Calculated properties

At the r2SCAN+D3(BJ) level, monoclinic AgBrCl (P2_1/m) (uniaxial [010] strain of +1%) shows a density of states within about 0.2 eV of the Fermi energy of 0.725 states/eV per atom, a strain energy of 0.386 meV atom⁻¹ and a uniaxial stress σ (positive in tension) of 0.464 GPa.
At the GGA-PBEsol level, wolframite-type gallium tantalate shows a static relative permittivity of 22.5.
According to WC, hexagonal diamond tin (biaxially strained by -1.5% in the (0001) plane) has a computed band gap E_g of 0.00 eV. Experiment gives unstrained Sn (Fd-3m) a band gap of 0 eV (at an unstated temperature).
According to r²SCAN, Sr2PtAl (R3m) (+2% uniaxial strain along [11-20], other dimensions held) has a density of states within about 0.2 eV of the Fermi energy of 0.787 states/eV per atom, a mean Fermi speed of 4.484 10⁵ m/s, a strain energy of 2.325 meV atom⁻¹ and a uniaxial stress σ (positive in tension) of 0.959 GPa.
At the GLLB-SC level, SnGe3Se2STe (Pm) shows a CBM effective mass of 0.79 m_0.
At the HSE level, triclinic LiAgMgSiSe3Te (P1) shows a computed minimum vertical band gap of 2.312 eV.
According to r²SCAN, tetragonal ordered Ta0.5Nb0.5Mn (P4/mmm) (in the HfNbMn2 lattice) (remark: doubtful) has a mean Fermi speed of 5.001 10⁵ m/s.
At the GGA-PBEsol level, tetragonal CaLaYAg (P4mm) shows a c33 of 35.47 GPa, a c44 of 24.88 GPa, a direction-averaged Drude plasma frequency of 2.833 eV, an unscreened plasma energy in the basal plane of 3.151 eV, an unscreened plasma frequency along c of 2.055 eV and an orientationally averaged ρλ figure of merit of 20.96 10⁻¹⁶ Ω m².
According to PET-OMAD-S (machine-learned potential), Be2AsP7 (P1) (remark: without LO-TO splitting) has a highest optical phonon frequency at Γ of 580 1/cm.
According to r²SCAN, monoclinic Ag2NaInBr4 (P2/m) (in the K2NaInBr4 lattice) has a wavenumber of the lowest-lying optical phonon at the Brillouin zone centre (negative if imaginary) of -57.11 1/cm.
At the MS-PBEl level, trigonal AlSnO3 (P-31m) shows a CBM effective mass of 0.32 m_0.
According to GGA-PBEsol, cubic NbNiGe (F-43m) (remark: doubtful) has a mean free path of electrons at 300 K of 1.306 nm.
At the HSE06+D3(BJ) level, triclinic Hg3Sb2I2 (P-1) shows an E_f of -0.25 eV/atom.
At the HSE03 level, SrMgAgSn2 (I-4m2) (+3% uniaxial strain along [001]) (remark: without LO-TO splitting) shows a highest optical phonon frequency at Γ of 223 1/cm.
According to HSE, SrAl2O4 (Fd-3m) has a computed minimum vertical band gap of 5.439 eV. As measured, SrAl2O4 (P21) has an optical gap of 6.5 eV (onset of fundamental absorption in VUV spectra).
At the r2SCAN+D3(BJ) level, AgAuBr2Cl2 (P-1) (-1.5% biaxial strain in the (001) plane) (remark: without LO-TO splitting) shows a highest optical phonon frequency at Γ of 338 1/cm.